According to r2SCAN+rVV10, ZnMgTe2 [#8] (remark: without LO-TO splitting) has a highest zone-center phonon of 280 cm⁻¹. At the r2SCAN+rVV10 level, InAgTeS [#9] (remark: without LO-TO splitting) shows a highest zone-center phonon of 302 cm⁻¹. According to DFT (r2SCAN), K3SmB2O6 [#62] (remark: has imaginary modes; without LO-TO splitting) has a highest zone-center phonon of 1375 cm⁻¹. At the DFT (r2SCAN) level, Ga16Pd7Zr6 [#225] (remark: has imaginary modes; without LO-TO splitting) shows a highest zone-center phonon of 250 cm⁻¹. At the DFT (r2SCAN) level, Sn2Mg6Si [#71] (remark: without LO-TO splitting) shows a highest zone-center phonon of 294 cm⁻¹. At the DFT (r2SCAN) level, WZnBa2O6 [#225] (remark: without LO-TO splitting) shows a highest zone-center phonon of 813 cm⁻¹. Measurements on it find a highest zone-centre phonon of 822 cm⁻¹ (powder, Raman). According to DFT (r2SCAN), Na3YB2O6 [#14] (remark: without LO-TO splitting) has a highest zone-center phonon of 1387 cm⁻¹. According to DFT (r2SCAN), Er3NdS6 [#11] (remark: without LO-TO splitting) has a highest zone-center phonon of 349 cm⁻¹. At the DFT (r2SCAN) level, Mg2B2O5 [#2] (remark: without LO-TO splitting) shows a highest zone-center phonon of 1496 cm⁻¹. At the r2SCAN+rVV10 level, Ge2Sb2Se5 [#164] (remark: has imaginary modes; without LO-TO splitting) shows a highest zone-center phonon of 210 cm⁻¹. According to DFT (r2SCAN), SmLiP4O12 [#15] (remark: without LO-TO splitting) has a highest zone-center phonon of 1320 cm⁻¹. According to r2SCAN+U, TmCrTeO6 [P-31c] (remark: without LO-TO splitting) has a highest zone-center phonon of 749 cm⁻¹. According to DFT (r2SCAN), BiCoTi [#216] (remark: without LO-TO splitting) has a highest zone-center phonon of 239 cm⁻¹. At the DFT (r2SCAN) level, Ta5Ge3 [#140] (remark: without LO-TO splitting) shows a highest zone-center phonon of 291 cm⁻¹. At the r2SCAN+U level, MgVP4O12 [C2/c] (remark: without LO-TO splitting) shows a highest zone-center phonon of 1346 cm⁻¹. At the r2SCAN+rVV10 level, AgCd2GaTe4 [I-42m] (remark: without LO-TO splitting) shows a highest zone-center phonon of 199 cm⁻¹. According to r2SCAN+rVV10, AgBa2P [#166] (remark: without LO-TO splitting) has a highest zone-center phonon of 199 cm⁻¹. At the DFT (r2SCAN) level, CuDy3SiSe7 [#173] (remark: without LO-TO splitting) shows a highest zone-center phonon of 447 cm⁻¹. At the DFT (r2SCAN) level, CaPdGeO5 [C2/c] (remark: has imaginary modes; without LO-TO splitting) shows a highest zone-center phonon of 786 cm⁻¹. At the r2SCAN+rVV10 level, ZnGeF4 [#2] (remark: without LO-TO splitting) shows a highest zone-center phonon of 548 cm⁻¹. At the DFT (r2SCAN) level, SnZnMgO4 [#74] (remark: without LO-TO splitting) shows a highest zone-center phonon of 654 cm⁻¹. According to DFT (r2SCAN), Cu7Mn [#225] (remark: without LO-TO splitting) has a highest zone-center phonon of 275 cm⁻¹. At the DFT (r2SCAN) level, Al2SrSiO6 [#15] (remark: without LO-TO splitting) shows a highest zone-center phonon of 1077 cm⁻¹. According to r2SCAN+rVV10, Cs2LiNbS4 [P-1] (remark: without LO-TO splitting) has a highest zone-center phonon of 462 cm⁻¹.